Calculated properties

AuAg₃S₂ (Ibam, orthorhombic) / HSE06 (remark: doubtful: the step to a band edge, which was taken from another method's bands, may not hold here) / computed band-gap energy: 0.80 eV
SnMn₃Fe₄O₁₂ (C2/m, monoclinic) / r2SCAN / magnetization M: 0.16 μB per atom
Ni₃Co₄Mn (P4̄m2, tetragonal) / PBE / a-axis lattice constant: 3.554 Å / cell parameter along the c axis: 7.050 Å / D_calc: 8.705 g/cm3 / average nearest-neighbor distance: 2.478 Å / distance from manganese to the closest atom in its first coordination shell: 2.513 Å / distance from manganese to the furthest atom in its first coordination sphere: 2.542 Å
Ta3AlC2 (P63/mmc), -2.25% uniaxial strain along [0001] / SCAN / density of states N(E) averaged over approximately E_F ± 0.4 eV: 0.202 states/eV per atom
Ga₂NiPt (P4/mmm, tetragonal), (001) in-plane biaxial strain of +2.4% / MACE-MPA-0 (machine-learned potential) / energy difference ΔE with respect to the unstrained lattice: 6.826 meV/atom / average in-plane stress (tensile positive): 3.598 GPa
WAl (Cmcm) / PBEsol / volume per atom: 15.1 Å^3/atom
cubic RuCaO₃ (Pm3̄m, cubic) / r2SCAN / volume per atom: 11.8 Å^3/atom [experiment: RuCaO3 (Pnma): volume = 11.29 Å³/atom (diffraction)]
NbP (P6̄m2, hexagonal) / PBEsol / density of states N(E) averaged over approximately E_F ± 0.2 eV: 0.286 states/eV per atom / mean Fermi speed: 3.080 10⁵ m/s
Pb₃S₂Se (P3̄m1, trigonal), under uniaxial strain of +1.5% in the [0001] direction / SevenNet-0 (machine-learned potential) / energy difference ΔE with respect to the unstrained lattice: 0.696 meV/atom / uniaxial normal stress (compression negative): 0.536 GPa
ordered W₀.₅Mo₀.₅Se₂ (P6̄m2, hexagonal) / PBEsol+D3(BJ) / volume per atom: 18.6 Å^3/atom
Ca2P (R-3m) / r²SCAN+rVV10 / computed band-gap energy: 0.00 eV
InGa3P4 (Cm) / MACE-MPA-0 (machine-learned potential) / volume per atom: 22.4 Å^3/atom
ordered In₀.₇₅Ga₀.₂₅Se₀.₇₅S₀.₂₅ (P3m1, trigonal), pressure: 4 GPa / LDA / volume per atom: 24.1 Å^3/atom
ReTaSe₃Te (P3m1, trigonal) / PBE+D3(BJ) / magnetization M: 0.00 μB per atom
ordered Mg₀.₇₅Zn₀.₂₅O (R3̄m, rhombohedral), pressure: 3 GPa / PBEsol / ΔV/V: -1.719 %
ordered W₅Ge₀.₅Si₂.₅ (Fmm2, orthorhombic), under uniaxial strain of +2.4% in the [010] direction / PET-MAD-S 1.6 (machine-learned potential) / volume per atom: 14.5 Å^3/atom
VNb₂N₃ (C2/m, monoclinic), (001) in-plane biaxial strain of +1% / PET-OMat-S (machine-learned potential) / volume per atom: 10.3 Å^3/atom
Pb₃Cd₃S₅Se (P3m1, trigonal) / PBE / computed minimum direct band gap: 0.942 eV
CuPt (Pm3̄m, cubic) / r2SCAN / formation energy: -0.13 eV/atom
ordered Sr₀.₅Ca₀.₅TiO₃ (I4̄2m, tetragonal) / PBEsol / a-axis lattice constant: 5.405 Å / cell parameter along the c axis: 7.805 Å / D_calc: 4.652 g/cm3 / average nearest-neighbor distance: 2.057 Å
Gd₂S₂Se (Pnma, orthorhombic) / PBE+U / formation energy: -2.26 eV/atom
B19 WIr (Pmma) / r2SCAN (remark: doubtful: the k-mesh, or the interpolation on it, may be too coarse) / density of states N(E) averaged over approximately E_F ± 0.2 eV: 0.584 states/eV per atom / mean Fermi speed: 5.699 10⁵ m/s
tetragonal perovskite TiPbO₃ / SCAN (remark: doubtful: it relaxed to a cell whose proportions differ from the given one's by over 8%) / formation energy: -2.61 eV/atom [experiment: formation enthalpy = -1194 kJ/mol (298 K, Kubaschewski's thermochemical tables)]
Zr₄SiO₁₀ (R3̄m, rhombohedral) / SevenNet-l3i5 (machine-learned potential) / volume per atom: 10.7 Å^3/atom
Pb₂KPCl₂ (P6̄m2, hexagonal), pressure: 4 GPa / PBEsol / computed band-gap energy: 0.00 eV
Li2TaNbO6 (R3), +2.25% biaxial strain in the (10-10) plane / PBEsol / volume per atom: 11.4 Å^3/atom
SnSi3O8 (C2/m) / LDA / m_e*: 0.39 m₀
CdI2-type SnSe₂, (0001) in-plane biaxial strain of -0.5% / LDA (remark: without LO-TO splitting) / highest-frequency Γ mode without LO–TO splitting: 248 cm⁻¹
ordered MoSSe₀.₅Te₀.₅, ultrathin sheet / PET-OMat-S (machine-learned potential) / formation energy: -0.66 eV/atom
ordered Ru₂Si₀.₂₅Ge₀.₇₅ (P6̄m2, hexagonal) / optB88-vdW / computed band-gap energy: 0.00 eV
AlGa₂BSb₄ (R3m, rhombohedral) / PET-OMat-S (machine-learned potential) / K_0: 53 GPa
Al₂NiNb (I4̄m2, tetragonal), (001) in-plane biaxial strain of +1.5% / PBEsol / out-of-plane strain ε_⊥ for the (001) orientation: -1.741 %